Simulation summary

| Compound | Space group | Case | Functional | Remark | ΔH_f [eV/atom] | experiment |
|---|---|---|---|---|---|---|
| AuAg9In2 | Cmmm | - | PBE | doubtful: it includes the strain energy of another functional's geometry | -0.04 | - |
| GaAlInP3 | P1 | - | PW91 | doubtful: it includes the strain energy of another functional's geometry | -0.42 | - |
| WCrB8 | C2/m | - | PBE | - | -0.19 | - |
| HfSnO4 | P-4m2 | - | RPBE | doubtful: it includes the strain energy of another functional's geometry | -2.32 | - |
| Sn3HfZr2O9 | Cmmm | - | SevenNet-0 (machine-learned potential) | - | -2.38 | - |
| SnGeSi10 | Cm | - | PBEsol | doubtful: it includes the strain energy of another functional's geometry | 0.05 | - |
| HfZr2CN2 | P-3m1 | - | PBEsol | - | -1.67 | - |
| ZrWC | Ima2 | - | RPBE | - | 0.08 | - |
| ZrTiSi2 | Pmmn | - | r²SCAN+rVV10 | doubtful: it includes the strain energy of another functional's geometry | -0.58 | - |
| PbBi2SnO6 | R3 | - | rSCAN | doubtful: it includes the strain energy of another functional's geometry | -1.40 | - |
| Ba2ZrRuO6 | Fm-3m | - | WC | doubtful: it includes the strain energy of another functional's geometry | -2.86 | - |
| La3NiMnO8 | Cmcm | - | PBE+U | - | -2.79 | - |
| CsPbClBr2 | P4/mmm | - | PBE | - | -1.45 | - |
| AlB2N3 | C2/m | - | SevenNet-l3i5 (machine-learned potential) | doubtful: it includes the strain energy of another functional's geometry | -0.95 | - |
| tungstenite (tungsten(IV) sulfide) | P63/mmc | - | WC | doubtful: it includes the strain energy of another functional's geometry | -0.91 | formation enthalpy = -259.4 kJ/mol, or -0.8962 eV/atom (C7, 298.15 K) |
| Zr2Si3C3Sn2 | R3m | - | LDA | doubtful: it includes the strain energy of another functional's geometry | 0.52 | - |
| CoRu | P63/mmc | - | rSCAN | doubtful: it includes the strain energy of another functional's geometry | 0.22 | - |
| L11 CoPt | R-3m | - | PBE | - | -0.04 | CoPt (P4/mmm): formation enthalpy = -25 kJ/mol, or -0.13 eV/atom (thermochemical compilation) |
| TiNbGe4 | Amm2 | - | PBE | - | -0.30 | - |
| CuAlMo2S8 | P2 | - | PBEsol | - | -0.49 | - |
| TaNbN2 | Pmmn | - | WC | doubtful: it includes the strain energy of another functional's geometry | -1.12 | - |
| In3AuP4 | Pmmm | - | r2SCAN | doubtful: it includes the strain energy of another functional's geometry | 0.29 | - |
| GaAlN2 | P3m1 | P3m1-ordered, unlike-pair fraction 12% | SCAN | doubtful: it includes the strain energy of another functional's geometry | -1.09 | - |
| W2NbC3 | Immm | - | PBE | - | -0.07 | - |
| SnGeO2 | I4mm | - | vdW-DF-C09 | - | -1.33 | - |
| Nb3Te5Se | Cm | - | PBE | - | -0.43 | - |
| KInS2 | I-42d | - | LDA | doubtful: it includes the strain energy of another functional's geometry | -1.08 | - |
| PtCoGeSi | P21/m | - | LDA | doubtful: it includes the strain energy of another functional's geometry | -0.58 | - |
| MgCdS2 | I-42d | - | optB88-vdW | - | -1.19 | - |
| Co2InSb | P21 | - | PBE | - | 0.24 | - |
| W4S3Se5 | P3m1 | P3m1-ordered, unlike-pair fraction 30% | r2SCAN | doubtful: it includes the strain energy of another functional's geometry | -0.69 | - |
| YSc4N5 | Immm | - | r2SCAN | - | -2.14 | - |